Computed values

Calculations on MoZr2Ge2 (P4/mbm) with r2SCAN meta-GGA yield a lattice constant a of 6.827 Å, a lattice constant c of 3.832 Å, a density of 7.878 g/cm³, a mean distance to the nearest neighbour of 2.625 Å and a shortest distance between two atoms of 2.540 Å.
With HSE12s, we obtain for the (110) surface of BaIn3Bi2 (C2/m) (10.6 Å film) (remark: doubtful: it includes the strain energy of another functional's geometry) a surface energy of 0.34 J/m2.
With r2SCAN+D3(BJ)-ATM, we obtain for an isolated sheet of As2Se3 an electron affinity of 4.52 eV.
With DFT (PBEsol), we obtain for the ScRbS2(11-20) surface (R-3m) (t_film = 7.6 Å) a calculated band gap of 2.09 eV.
Calculations on cadmium-site antimony (SbCd) (site 2 of 6) in ZnCd3S3Te (P1) (1/12 substitution) with r2SCAN+rVV10 (remark: doubtful: it includes the strain energy of another functional's geometry) yield a substitution energy of 2.41 eV.
With GAM, we obtain for silicon-site lead (PbSi) in hexagonal CrSi2 (1/18 substitution) a calculated gap between filled and empty levels of 0.184 eV.
With PET-MAD-S 1.6 (machine-learned potential), we obtain for ZnSc2N (Cmcm) a formation energy of -1.26 eV/atom.
With PET-OMat-S (machine-learned potential), we obtain for NiPd2Co7 (P3m1) a bulk modulus of 178 GPa.
With r2SCAN+D3(BJ), we obtain for Sn3Ti2S10 (P-3m1) a lattice constant a of 3.568 Å and a lattice constant c of 29.29 Å.
With rVV10, we obtain for a sheet of Bi4Sb2S2Te7 (P1) (1 layer) (remark: doubtful) an ionization energy of 5.57 eV.
With SevenNet-l3i5 (machine-learned potential), we obtain for a neutral missing vanadium atom (Va_V) in NiCoRuV (Pmmm) (32-atom simulation cell, with respect to the elemental phases) a formation energy of 1.90 eV.
With r2SCAN meta-GGA, we obtain for zirconium-site chromium (CrZr) (8-fold site) in D88 Zr5Si3 (10% Cr-doped) a lattice constant a of 7.903 Å, a lattice constant c of 5.443 Å, a mean distance from the doped site to its 8 nearest neighbours of 2.695 Å and a change in volume per atom of -4.552 %.
With SOGGA11, we obtain for CrB4 (Immm) a volume of 7.6 Å³/atom. As measured, it has a volume of 7.45 Å³/atom (diffraction).
Calculations on aluminum-site cadmium (CdAl) in Al3Au7 (P63mc) (1/12 substitution) with DFT-LDA yield a density of states within about 0.4 eV of the Fermi level of 0.281 states/eV per atom.
With DFT (PBEsol), we obtain for the Al4Fe3Mn2(10-10) surface (P-3m1) (t_film = 14.1 Å) a density of states within about 0.2 eV of the Fermi level of 0.847 states/eV per atom, a spin polarisation near the Fermi level of -19.13 % and a largest spin moment on one atom of 3.333 μB.
With r2SCAN meta-GGA, we obtain for antimony-site tin (SnSb) in BiSbTe (Pnma) (1/8 substitution) a lattice constant a of 8.521 Å, a lattice constant b of 4.275 Å, a lattice constant c of 11.27 Å, a mean distance from the doped site to its 3 nearest neighbours of 2.964 Å and a change in volume per atom of -1.434 %.
With HISS, we obtain for a neutral missing cobalt atom (VCo) (9-fold site) in In4Co2Sc3 (P-6) (simulation box of 27 atoms) a density of states within about 0.4 eV of the Fermi level of 0.258 states/eV per atom, a spin polarisation near the Fermi level of 7.91 %, a net spin moment of the cell of 1.455 μB and a largest spin moment on one atom of 1.425 μB.
Calculations on HfTi2CrC4 (C2/m) with SevenNet-l3i5 (machine-learned potential) yield a shear modulus (Hill average) of 154.4 GPa, a Young's modulus (Hill average) of 381.7 GPa, a Poisson's ratio (Hill average) of 0.236, a longitudinal speed of sound in a polycrystal of 7.720 km/s, a transverse speed of sound in a polycrystal of 4.540 km/s and an elastic Debye temperature of 687.0 K.
Calculations on PbSn3Mn2 (Fmm2) with DFT (PBEsol) yield a formation energy of 0.05 eV/atom.
Calculations on nitrogen-site germanium (GeN) in KNCO (R3m) (1/16 substitution) with r2SCAN meta-GGA yield a calculated widest gap near the Fermi level of 2.354 eV and a calculated gap between filled and empty levels of 0.000 eV.
Calculations on the (11-20) surface of CoCuSn4 (R-3m) (8.8 Å film) with DFT (PBEsol) yield a calculated band gap of 0.00 eV.
Calculations on the Sn2Pd3Sc2(11-20) surface (R3m) (t_film = 11.3 Å) with PET-OMat-S (machine-learned potential) yield a surface energy of 1.07 J/m2.
With r2SCAN meta-GGA, we obtain for a neutral vanadium-on-gold antisite in AuNiV2 (P4/mmm) (32-atom simulation cell, with respect to the elemental phases) a formation energy of 0.37 eV.
Calculations on the Bi2Ba5O2(010) surface (C2/m) (t_film = 5.5 Å) with HSE06 hybrid DFT yield a calculated smallest direct gap of 0.209 eV.
Calculations on FeRh2Al3 (P4/mmm) with PET-OMat-S (machine-learned potential) yield a volume of 12.9 Å³/atom.
Calculations on a neutral Ga vacancy (site 5 of 5) in InGa5Sb6 (P3m1) (36-atom cell, from the pure elements) with r2SCAN meta-GGA (remark: doubtful) yield a formation energy of 2.30 eV.
Calculations on Cd4PdNi2 (I4/mmm) with DFT (PBEsol) (remark: doubtful: the cell and its end members may not have kept one structure) yield an energy of mixing from Pd3Cd4 and Ni3Cd4 in the Immm structure of 4.115 meV/atom.
With MACE-MPA-0 (machine-learned potential), we obtain for AgCd4Pd4 (Imm2) a volume of 17.8 Å³/atom.
Calculations on ZnMg5Be2S8 (C2) with HSE06 hybrid DFT yield a volume of 19.9 Å³/atom.
With r2SCAN meta-GGA, we obtain for SnAgFrCl5F (P1) a formation energy of -1.53 eV/atom.
Calculations on the Sr3As2(100) surface (Immm) (t_film = 9.1 Å) with r2SCAN meta-GGA yield a surface energy of 0.76 J/m2.
With r2SCAN meta-GGA, we obtain for Mo4GaS8 (F-43m) a lattice constant a of 9.782 Å. Measurements on it find a = 9.74 Å (diffraction).